Computed values

r2SCAN run on SnGe3 in I-42d finished: calculated bandgap energy = 0.00 eV
HSE06 run on SrSnTe2 in R-3m, rhombohedral finished: calculated bandgap energy = 1.68 eV
LDA run on MgCo2Al3 in P4/mmm, tetragonal finished: calculated bandgap energy = 0.00 eV
HSE06 run on LaYAuZn in F-43m, cubic finished: calculated bandgap energy = 0.00 eV
r2SCAN run on zirconium carbosulfide in R3m, rhombohedral finished: calculated bandgap energy = 0.00 eV; vs experimental value: Zr2CS (211 MAX phase, hexagonal, P63/mmc): band gap = 0 eV (metallic, no gap)
HSE12s run on HgSbP in Cm, monoclinic, [010] axis strained uniaxially by -0.8% finished: calculated bandgap energy = 0.00 eV
mBEEF run on nickel oxide in R-3m, rhombohedral, [1-100] axis strained uniaxially by -2% (remark: doubtful: the k-points may have missed a band edge, or a crossing of bands) finished: calculated bandgap energy = 2.26 eV; vs experimental value: unstrained NiO (R-3m): band gap = 4.0 eV (powder, O K-edge x-ray emission and absorption)
HSE06 run on RbBrF2 in P6_3/mmc, hexagonal, shear strain of +1.5% between the [0001] and [1-100] directions finished: calculated bandgap energy = 4.63 eV
GW (G₀W₀@HSE06) run on Ba4BiTe2Br in I4/mmm finished: calculated bandgap energy = 1.45 eV
GLLB-SC run on anatase hafnium oxide finished: calculated bandgap energy = 7.59 eV; vs experimental value: HfO2 (monoclinic, P21/c): band gap = 5.8 eV
HSE06 run on orthorhombic beryllium silicon nitride, under biaxial strain of +1.6% in the (001) plane finished: calculated bandgap energy = 6.55 eV
r2SCAN run on LaSc2Zn in P4/mmm, tetragonal finished: calculated bandgap energy = 0.00 eV
LDA run on scandium tantalate in Cmmm, orthorhombic finished: calculated bandgap energy = 2.51 eV
HSE06 run on Zn2ZrO4 in Pbam, orthorhombic finished: calculated bandgap energy = 4.42 eV
LDA run on Y2ZnIn in Fm-3m, cubic, under biaxial strain of +0.5% in the (110) plane finished: calculated bandgap energy = 0.00 eV
r2SCAN run on Na2CN2 in C2/m finished: calculated bandgap energy = 3.86 eV
HSE06 run on ordered AuGaTe0.5Se1.5 in C2, monoclinic finished: calculated bandgap energy = 0.81 eV
r2SCAN+D4 run on MgZnS2 in Pna21, +1% biaxial strain in the (001) plane, other dimensions held finished: calculated bandgap energy = 3.41 eV
HISS run on Zr3S2Se4 in P-3m1, +2% biaxial strain in the (0001) plane finished: calculated bandgap energy = 1.54 eV
LAK run on MnBeGeSiAs4 in I-4, tetragonal finished: calculated bandgap energy = 0.30 eV
SOGGA11-X run on ordered BeCd0.5Hg0.5Se2 in I-4, tetragonal finished: calculated bandgap energy = 3.96 eV
HSE06 run on calcite-type indium borate in R-3c, rhombohedral finished: calculated bandgap energy = 4.71 eV; vs experimental value: band gap = 5.4 eV (powder)
PBEsol+SOC run on Ru4Al3Ge in P4/mmm, tetragonal finished: calculated bandgap energy = 0.00 eV
HSE06 run on PbAg2S2 in P-3m1, trigonal finished: calculated bandgap energy = 1.01 eV
LDA run on ordered Sn0.25Ge0.25Si0.5O2 in P2/m, monoclinic finished: calculated bandgap energy = 2.76 eV
r2SCAN+D3(BJ)-ATM run on RbLi2YCl6 in R-3, at 4 GPa finished: calculated bandgap energy = 5.71 eV
r2SCAN+D3(BJ) run on Li2ZnI4 in Cmmm finished: calculated bandgap energy = 2.24 eV
PBEsol run on CsLuO2 in P6_3/mmc, hexagonal finished: calculated bandgap energy = 2.43 eV
HSE06+D3(BJ) run on 1T-silicon ditelluride, [11-20] axis strained uniaxially by -1% finished: calculated bandgap energy = 0.00 eV
HSE06 run on ordered AcLuTe2.5S0.5 in Cm, monoclinic finished: calculated bandgap energy = 0.72 eV
evGW0@PBEsol run on lanthanum niobate in I4_1/a, tetragonal finished: calculated bandgap energy = 6.57 eV; vs experimental value: LaNbO4 (monoclinic fergusonite, C2/c): band gap = 4.35 eV (powder, UV-vis diffuse reflectance)
HSE06 run on BeHg4Se5 in I-4, tetragonal, under biaxial strain of +1% in the (001) plane finished: calculated bandgap energy = 0.56 eV